CsScH₂P₂O₈ in #14 by r²SCAN => volume 12.9 Å³ per atom; vs experimental value: volume 12.88 Å³/atom (295 K, diffraction)
RhFeBi₂O₈ in #65 by SevenNet-l3i5 (machine-learned potential) (remark: without LO-TO splitting) => highest Γ-point phonon frequency 598 1/cm
WCo₂Ni in #119 by EAM (force field) => elastic modulus C11 169.8 GPa, elastic modulus C12 285.5 GPa, elastic modulus C13 178.9 GPa, elastic modulus C33 245.3 GPa, elastic modulus C44 96.91 GPa
Mg₆Rh₂Pt in #164 by MS0 => volume 16.6 Å³ per atom
WAs₄ in #15 by rev-vdW-DF2 => DOS near EF (about ±0.2 eV) 0.261 states/eV per atom
CuHg₂InS₄ in #8 by HSE03 => calculated VBM–CBM gap 0.49 eV
MgLa₂SnO₆ in #148 by r²SCAN => CBM effective mass 0.97 m_e
Ti₅Ga₃ in #65 by PET-OMAD-S (machine-learned potential) => volume 15.5 Å³ per atom; vs experimental value: Ti5Ga3 (P63/mcm): volume 16.55 Å³/atom (diffraction)
TiMo in #227 by OFR2 (remark: doubtful) => mean Fermi velocity ⟨vF⟩ 3.807 10⁵ m/s
Sc₂VAsO₈ in #38 by HSE => calculated VBM–CBM gap 4.93 eV
ordered Ta₀.₁Nb₀.₉ in #123, -1% biaxial strain in the (001) plane by r²SCAN => calculated VBM–CBM gap 0.00 eV
C₂₂H₁₂S₄ in #2, at 2 GPa by DFT-LDA (remark: doubtful) => directionally averaged hole effective mass (harmonic mean) 3.862 m_e